1. Sr2Ag2In [C2/c]: r2SCAN meta-GGA modulus of rigidity 16 GPa, tensile modulus 43 GPa
2. Al16O40RuTi7 [Fmm2]: r2SCAN meta-GGA modulus of rigidity 102 GPa, tensile modulus 263 GPa
3. SiTaZr [I4/mmm]: r2SCAN meta-GGA modulus of rigidity 74 GPa, tensile modulus 192 GPa
4. Ga2Se5 [C2/m]: r2SCAN+rVV10 modulus of rigidity 14 GPa, tensile modulus 35 GPa
5. α-germanium(II) telluride: r2SCAN+rVV10 modulus of rigidity 29 GPa, tensile modulus 68 GPa [measured: shear modulus 20 GPa (resonant ultrasound spectroscopy at room temperature), Young's modulus 50.9 GPa (resonant ultrasound spectroscopy at room temperature)]
6. ScHfRu2 [Fm-3m]: r2SCAN meta-GGA modulus of rigidity 88 GPa, tensile modulus 228 GPa
7. AgNd5Te4 [Immm]: r2SCAN meta-GGA modulus of rigidity 28 GPa, tensile modulus 72 GPa
8. O4Y2 [C2/m]: r2SCAN meta-GGA modulus of rigidity 48 GPa, tensile modulus 131 GPa
9. C2NTa4 [R-3m]: r2SCAN meta-GGA modulus of rigidity 168 GPa, tensile modulus 423 GPa
10. Co2Ga8Tc [Cmmm]: r2SCAN meta-GGA modulus of rigidity 55 GPa, tensile modulus 143 GPa
11. P2TiW [Imm2]: r2SCAN meta-GGA modulus of rigidity 120 GPa, tensile modulus 300 GPa
12. Sr5Au2O8 [I4/mmm]: r2SCAN meta-GGA modulus of rigidity 41 GPa, tensile modulus 108 GPa
13. Fe2O6Sr [P-31m]: r2SCAN meta-GGA modulus of rigidity 52 GPa, tensile modulus 135 GPa
14. Ga2SbTe3 [Immm]: r2SCAN+rVV10 modulus of rigidity 23 GPa, tensile modulus 60 GPa
15. rosiaite-type strontium metaantimonate: r2SCAN+rVV10 modulus of rigidity 52 GPa, tensile modulus 133 GPa
16. Ag6F12Sc [R-3]: r2SCAN+rVV10 modulus of rigidity 14 GPa, tensile modulus 40 GPa
17. Be8Cd31NbTe40 [P1]: r2SCAN+rVV10 modulus of rigidity 16 GPa, tensile modulus 43 GPa
18. CoGeV6 [Pm-3]: r2SCAN meta-GGA modulus of rigidity 96 GPa, tensile modulus 248 GPa
19. Hf3HgN [Cmcm]: r2SCAN meta-GGA modulus of rigidity 90 GPa, tensile modulus 229 GPa
20. Pd2SrZn4 [P42/mnm]: r2SCAN meta-GGA modulus of rigidity 29 GPa, tensile modulus 78 GPa
21. CdCl8Li6 [Fm-3m]: r2SCAN+rVV10 modulus of rigidity 21 GPa, tensile modulus 51 GPa
22. Cd2GeSiP4 [I-4]: r2SCAN+rVV10 modulus of rigidity 40 GPa, tensile modulus 103 GPa
23. dipotassium sulfite [P-3m1]: r2SCAN meta-GGA modulus of rigidity 12 GPa, tensile modulus 32 GPa
24. MnPt2Sc [I4/mmm]: r2SCAN meta-GGA modulus of rigidity 44 GPa, tensile modulus 120 GPa
25. O7Pr3Sb [Cmcm]: r2SCAN meta-GGA modulus of rigidity 76 GPa, tensile modulus 192 GPa
26. Sc8Te [P-62m]: r2SCAN+rVV10 modulus of rigidity 45 GPa, tensile modulus 108 GPa
27. BiInS2Se [P21/m]: r2SCAN meta-GGA modulus of rigidity 15 GPa, tensile modulus 39 GPa
28. Cd2TeS [Pna21]: r2SCAN+rVV10 modulus of rigidity 15 GPa, tensile modulus 40 GPa
29. CaO4Y2 [Fd-3m]: r2SCAN meta-GGA modulus of rigidity 49 GPa, tensile modulus 131 GPa
30. sylvanite AgAuTe4: r2SCAN meta-GGA modulus of rigidity 18 GPa, tensile modulus 46 GPa
31. Sb3Se6Y [P21/m]: r2SCAN meta-GGA modulus of rigidity 13 GPa, tensile modulus 33 GPa
32. AgGa7O28Si8 [P1]: r2SCAN meta-GGA modulus of rigidity 64 GPa, tensile modulus 164 GPa